First-principles data

We ran r2SCAN on Hf$_3$SiO$_8$ (space group P$\bar{4}$3m) (remark: without LO-TO splitting) and found that its highest zone-center phonon frequency is 836 cm⁻¹.
We ran PBEsol on RbSrRhF$_6$ (space group P312) (remark: without LO-TO splitting) and found that its highest zone-center phonon frequency is 516 cm⁻¹.
When Mo4S2Se5Te (space group P3m1) is calculated with GFN1-xTB (tight binding) (remark: doubtful: it relaxed to a cell whose proportions differ from the given one's by over 8%; without LO-TO splitting), the highest zone-center phonon frequency is 312 cm⁻¹.
We ran SevenNet-0 (machine-learned potential) on TaNbRu$_4$Pt$_2$ (space group I4/mmm) (remark: without LO-TO splitting) and found that its highest zone-center phonon frequency is 208 cm⁻¹.
We ran PBEsol on InSi (space group Cmcm) (remark: without LO-TO splitting) and found that its highest zone-center phonon frequency is 280 cm⁻¹.
We ran Stillinger-Weber (force field) on Cd$_5$HgS$_4$Se$_2$ (space group P3m1) (remark: without LO-TO splitting) and found that its highest zone-center phonon frequency is 372 cm⁻¹.
We ran PBEsol on YTiGe (space group P4/nmm) (on the lattice of YZrGe) (remark: without LO-TO splitting) and found that its highest zone-center phonon frequency is 246 cm⁻¹.
When brannerite-type copper metavanadate (space group C2/m) is calculated with PBEsol (remark: doubtful: the cells may differ in a second way, such as a distortion that only some of them made, so their differences needn't come from the stated change; without LO-TO splitting), the highest zone-center phonon frequency is 902 cm⁻¹.
When AuSb2 (space group Pnnm) (on the lattice of PdSb2) is calculated with r2SCAN (remark: without LO-TO splitting), the highest zone-center phonon frequency is 193 cm⁻¹.
We ran PBEsol on chalcopyrite zinc silicon phosphide (-3% uniaxial strain along [110]) (remark: without LO-TO splitting) and found that its highest zone-center phonon frequency is 493 cm⁻¹. In the lab, unstrained ZnSiP2 (I-42d) shows a highest zone-centre phonon of 494 cm⁻¹ (optical phonon spectroscopy).
We ran HSE06 on In3TiRh4 (space group P4/mmm) (remark: without LO-TO splitting) and found that its highest zone-center phonon frequency is 245 cm⁻¹.
We ran PBEsol on ZnIn$_2$HfO$_6$ (space group R3) (remark: without LO-TO splitting) and found that its highest zone-center phonon frequency is 654 cm⁻¹.